Calculated properties

Crystal; Space group; System; Theory; Bulk modulus K [GPa]; experimental value
NbTaC2; P4/mmm; -; DFT-r2SCAN; 326; -
PbF2; Fm-3m; -; DFT-PBEsol; 77; bulk modulus = 61.07 GPa (fluorite, 300 K, adiabatic, from single-crystal elastic constants, ultrasonic pulse)
Pd3Sc; Pm-3m; keeping the YPd3 lattice; DFT (LDA); 119; -
BN; P-6m2; +3% biaxial strain parallel to (0001); rev-vdW-DF2; 105; unstrained BN (cubic, F-43m): bulk modulus = 369 GPa
Cu3Pt; Pm-3m; -; PET-OMAD-S (machine-learned potential); 185; -
calcite-type CdCO3; -; -; DFT-PBEsol; 103; bulk modulus = 97 GPa (calcite structure, powder, 300 K, high-pressure energy-dispersive XRD)
PtTa2W; P4/mmm; -; PET-OMat-S (machine-learned potential); 236; -
TaNbN2; P-3m1; -; DFT-PBEsol; 340; -
LuOF; R-3m; -; DFT-PBEsol; 155; -
rock-salt SrS; Fm-3m; at 2 GPa; DFT-PBEsol; 62; SrS (Fm-3m) at ambient pressure: bulk modulus = 58 GPa (powder)
VTi2CN2; I4/mmm; -; DFT-r2SCAN; 296; -
Ir3Cu; Pm-3m; -; DFT-PBEsol; 321; -
rock-salt CsF; Fm-3m; -; DFT-PBE; 25; bulk modulus = 23.5 GPa (rock-salt)
NiLiH2; P4/mmm; -; PET-OMAD-S (machine-learned potential); 131; -
xenotime YPO4; -; -; DFT-PBEsol; 147; bulk modulus = 132 GPa (zircon, ultrasound)
Al3P2As; P3m1; -; GFN1-xTB (tight binding); 69; -